Calculated properties

SnCuAgSe3 [Cm], [100] axis strained uniaxially by +1.5% by DFT-PBEsol -> volume per atom 24.9 Å³ per atom
TiZrBa2O6 [P4/mmm], at 8 GPa by DFT (LDA) -> volume per atom 12.8 Å³ per atom
SnAu5 [R32], [11-20] axis strained uniaxially by +1% by DFT-PBE -> volume per atom 18.9 Å³ per atom [observed: unstrained SnAu5 (R32): volume 17.88 Å³/atom (diffraction)]
GeZr2O6 [C2] by DFT-PBEsol -> volume per atom 17.1 Å³ per atom
Pt2Ir [Immm], (001)-plane biaxial strain: +1% by PET-OMAD-S (machine-learned potential) -> volume per atom 14.8 Å³ per atom
CrAgCs2Cl6 [P-3m1], [11-20] axis strained uniaxially by +2% by DFT-PBE -> volume per atom 31.7 Å³ per atom
GaInSe2 [P-3m1] by PBE+D3(BJ) -> volume per atom 26.9 Å³ per atom
Cu2Ni [Fm-3m] by PET-OMat-S (machine-learned potential) -> volume per atom 13.6 Å³ per atom
Al2CuNi2 [I4/mmm] by DFT-PBEsol -> volume per atom 11.9 Å³ per atom
WTiZnO6 [Cm], [100] axis strained uniaxially by +2% by PET-OMat-S+D3(BJ) (machine-learned potential) -> volume per atom 12.1 Å³ per atom
MoW2VSi8 [P2/m], (010)-plane biaxial strain: -2% by DFT-PBE -> volume per atom 13.1 Å³ per atom
WMo [Cmmm], -1% biaxial strain in the (001) plane by DFT-PBEsol -> volume per atom 15.3 Å³ per atom